Task: estimate the PET-OMat-S+D3(BJ) (machine-learned potential) result for C2H12Ga2N2 [#14] (pressurized to 4 GPa).
Answer: volume per atom 7.7 Å³ per atom

Task: estimate the DFT (PBEsol) result for TaCu2Al5 [#139].
Answer: volume per atom 14.3 Å³ per atom

Task: estimate the rev-vdW-DF2 result for NbRe3S4Se4 [#187].
Answer: volume per atom 19.5 Å³ per atom

Task: estimate the HSE06+D3(BJ) result for C3H6Cl6Si3 [#2] (pressurized to 2 GPa).
Answer: volume per atom 14.5 Å³ per atom
As measured, C3H6Cl6Si3 (P-1) at ambient pressure has a volume of 17.37 Å³/atom (293 K, diffraction).

Task: estimate the rVV10 result for Mo3Se2S2Te2 [#8] (pressurized to 3 GPa).
Answer: volume per atom 20.8 Å³ per atom

Q: What does HISS give for Cd5Hg3Se6Te2 [#160] (uniaxial strain ε = +0.75% along [1-100])?
A: The volume per atom is 30.1 Å³ per atom.

Task: estimate the DFT (r2SCAN) result for Cd7Se3Te4 [R3m].
Answer: volume per atom 32.5 Å³ per atom

Task: estimate the r²SCAN+D3(BJ) result for C12H8AuN5O3 [#5].
Answer: volume per atom 11.3 Å³ per atom